{"formula": "AlCdAsTe", "sg": "P3m1", "xc": "HSE", "cell volume per atom [Å^3/atom]": 28.2}
{"formula": "ordered Ta0.5Nb0.5N", "sg": "P-6m2", "xc": "r²SCAN", "cell volume per atom [Å^3/atom]": 10.8}
{"formula": "BaLa2Th(BO3)4", "sg": "P-1", "xc": "r²SCAN", "cell volume per atom [Å^3/atom]": 13.3}
{"formula": "Bi2TiO5", "sg": "Cmc21", "xc": "r²SCAN", "cell volume per atom [Å^3/atom]": 15.5}
{"formula": "BeMgNF", "sg": "R-3m", "xc": "rev-vdW-DF2", "cell volume per atom [Å^3/atom]": 9.2}
{"formula": "lead aluminate", "sg": "Ama2", "xc": "r²SCAN", "cell volume per atom [Å^3/atom]": 14.2, "observed": "volume 14.14 Å³/atom (diffraction)"}
{"formula": "Au3PbRbSi2Te6", "sg": "P312", "xc": "r2SCAN+rVV10", "cell volume per atom [Å^3/atom]": 32.7}
{"formula": "TaInO3", "sg": "R3m", "xc": "r2SCANh", "cell volume per atom [Å^3/atom]": 13.3}
{"formula": "PtNiNa4O4", "sg": "Pmmm", "xc": "r²SCAN", "cell volume per atom [Å^3/atom]": 12.8}
{"formula": "Sn3Li10Na2Sb", "sg": "P4/mmm", "xc": "r²SCAN", "cell volume per atom [Å^3/atom]": 19.0}
{"formula": "LaAl3B4O12", "sg": "R32", "xc": "HSE", "cell volume per atom [Å^3/atom]": 9.3}
{"formula": "Al2AgLiTe4", "sg": "I-4", "xc": "r2SCAN+rVV10", "cell volume per atom [Å^3/atom]": 29.9}
{"formula": "CuSi2N3", "sg": "Cmc21", "xc": "r2SCAN+rVV10", "cell volume per atom [Å^3/atom]": 9.8}
{"formula": "As3Te2", "sg": "R-3m", "xc": "vdW-DF3-opt2", "cell volume per atom [Å^3/atom]": 25.4}
{"formula": "AgBa8P5", "sg": "P2221", "xc": "r²SCAN", "cell volume per atom [Å^3/atom]": 34.2}
{"formula": "Ga2ZnN2", "sg": "R-3m", "xc": "r²SCAN", "cell volume per atom [Å^3/atom]": 11.7}
{"formula": "ZnSbAsO6", "sg": "P42nm", "xc": "r²SCAN", "cell volume per atom [Å^3/atom]": 10.4}
{"formula": "BiLi3Te", "sg": "I4/mmm", "xc": "r2SCAN+rVV10", "cell volume per atom [Å^3/atom]": 23.7}
{"formula": "AlSc3O6", "sg": "R-3", "xc": "r²SCAN", "cell volume per atom [Å^3/atom]": 11.0}
{"formula": "Ag2BaTe2", "sg": "Pnma", "xc": "HSE06+D3", "cell volume per atom [Å^3/atom]": 28.3}
{"formula": "KTlSc3Te6", "sg": "C2", "xc": "GGA-PBEsol", "cell volume per atom [Å^3/atom]": 32.2}
{"formula": "Ba2KSb2O7", "sg": "I4/mmm", "xc": "r²SCAN", "cell volume per atom [Å^3/atom]": 15.4}
{"formula": "Tl2O", "sg": "P-3m1", "xc": "r²SCAN", "cell volume per atom [Å^3/atom]": 24.0, "observed": "Tl2O (R-3m): volume 22.51 Å³/atom (diffraction)"}
{"formula": "RhAc3O7", "sg": "Cmcm", "xc": "r²SCAN", "cell volume per atom [Å^3/atom]": 15.6}
{"formula": "zinc tungstate", "sg": "P2/c", "xc": "r²SCAN", "cell volume per atom [Å^3/atom]": 10.9, "observed": "volume 11.03 Å³/atom (diffraction)"}
{"formula": "Ca3MgPd2Ag", "sg": "Cmcm", "xc": "r²SCAN", "cell volume per atom [Å^3/atom]": 24.0}
{"formula": "Cr3V3C", "sg": "Fd-3m", "xc": "r²SCAN", "cell volume per atom [Å^3/atom]": 11.4}
{"formula": "SnNi2Dy2", "sg": "P4/mbm", "xc": "r²SCAN", "cell volume per atom [Å^3/atom]": 19.4}
{"formula": "Pb3LuLa4Ge", "sg": "C2/m", "xc": "r²SCAN", "cell volume per atom [Å^3/atom]": 32.1}
{"formula": "ZnLu2O4", "sg": "Fd-3m", "xc": "r²SCAN", "cell volume per atom [Å^3/atom]": 13.4}
{"formula": "Cd2Mg4Ba3As6", "sg": "I4/mmm", "xc": "HSE06+D3", "cell volume per atom [Å^3/atom]": 24.4}
{"formula": "ordered SnTe0.2S0.8", "sg": "Cmc21", "xc": "r²SCAN", "cell volume per atom [Å^3/atom]": 27.5}